Calculated properties

HSE06 run on CsHgAsS3 in P21/c finished: calculated band-gap energy = 2.86 eV
HSE06 run on Li2GeTeO6 in R3 finished: calculated band-gap energy = 5.26 eV [measured: band gap = 4.65 eV (powder, diffuse reflectance)]
HSE06 run on C12H4O2S5 in P-1 finished: calculated band-gap energy = 1.93 eV
HSE06 run on Ti4AsSe5 in C2/m finished: calculated band-gap energy = 0.00 eV
HSE06 run on Ga2CaTe4 in I-4 finished: calculated band-gap energy = 2.28 eV
r2SCAN run on In2Ba2O5 in Pmm2 finished: calculated band-gap energy = 0.80 eV [measured: In2Ba2O5 (Ima2): optical gap = 2.94 eV (at an unstated temperature, by diffuse reflectance spectroscopy, on a polycrystal)]
HSE06 run on PaCrSiO6 in P-31c finished: calculated band-gap energy = 3.88 eV
r2SCAN run on CsNb6S8 in P-3 finished: calculated band-gap energy = 0.00 eV
HSE06 run on Ba2CaBiO6 in R-3 finished: calculated band-gap energy = 0.00 eV
HSE06 run on InPSeS3 in P1 finished: calculated band-gap energy = 3.09 eV
r2SCAN run on La3Ca in R-3m finished: calculated band-gap energy = 0.00 eV
r2SCAN run on TiCrCuS4 in Imma finished: calculated band-gap energy = 0.00 eV